Cu₇Zn [P2/m], biaxial ε∥ = -0.8%, (001) plane
functional: SevenNet-0 (machine-learned potential)
mean atomic volume: 12.0 Å3/atom

YSc₄N₅ [C2/m]
functional: DFT (PBEsol)
mean atomic volume: 11.8 Å3/atom

La₂ScGaO₆ [Fm-3m], at p = 20 GPa
functional: MACE-MPA-0 (machine-learned potential)
mean atomic volume: 11.5 Å3/atom

Pb₆O [P-31c], biaxial ε∥ = -2%, (0001) plane
functional: DFT (PBEsol)
mean atomic volume: 26.1 Å3/atom

dicopper antimonide [P4/nmm], -1.5% [110] uniaxial strain
functional: DFT (r2SCAN)
mean atomic volume: 16.1 Å3/atom
experimental value: unstrained Cu2Sb (P4/nmm): volume = 16.28 Å³/atom (diffraction)

antifluorite beryllium carbide
functional: AM05
mean atomic volume: 6.7 Å3/atom
experimental value: volume = 6.77 Å³/atom (diffraction)

CdZnS₂ [P3m1], P3m1 atomic arrangement with 50% mixed pairs
functional: DFT (PBEsol)
mean atomic volume: 21.9 Å3/atom

InAlAsSb [Pmm2], biaxial ε∥ = +1.5%, (100) plane
functional: DFT (PBEsol)
mean atomic volume: 28.9 Å3/atom

CdHg₄STe₄ [Imm2]
functional: DFT (PBEsol)
mean atomic volume: 33.2 Å3/atom

stannite Cu₂HgSnSe₄, +3% [001] uniaxial strain
functional: DFT (r2SCAN)
mean atomic volume: 24.9 Å3/atom
experimental value: unstrained Cu2HgSnSe4 (I-42m): volume = 24.25 Å³/atom (diffraction)

Nb₂AsP [Cm]
functional: PET-OMat-S (machine-learned potential)
mean atomic volume: 17.0 Å3/atom

Co₂NiSi₆ [I4/mmm]
functional: PET-OMat-S (machine-learned potential)
mean atomic volume: 12.9 Å3/atom

Co₂InNi [Cmmm]
functional: DFT (PBEsol)
mean atomic volume: 12.6 Å3/atom

MgNiO₂ [C2/m], biaxial ε∥ = +0.75%, (001) plane
functional: rigid-ion Morse (force field)
mean atomic volume: 9.5 Å3/atom

InBP2 [P-4m2]
functional: revTPSS
mean atomic volume: 17.8 Å3/atom

K3P [P63/mmc]
functional: DFT (LDA)
mean atomic volume: 32.1 Å3/atom